Simulation summary

- orthorhombic lanthanum gallium oxide (space group Pnma, #62): HSEsol optical permittivity ε_opt 4.38
- orthorhombic CsPbBr3 (space group Pnma), on the r2SCAN+rVV10 structure: PBE0 computed band gap 3.27 eV
- zinc-blende boron monophosphide: vdW-DF-cx bulk modulus K 165 GPa [observed: bulk modulus = 174 GPa (zinc blende, powder, 300 K, XRD in diamond anvil cell)]
- B1 titanium(IV) carbide: HSE06+D3 heat of formation -1.06 eV/atom [observed: formation enthalpy = -184.1 kJ/mol (298.15 K, oxygen bomb calorimetry)]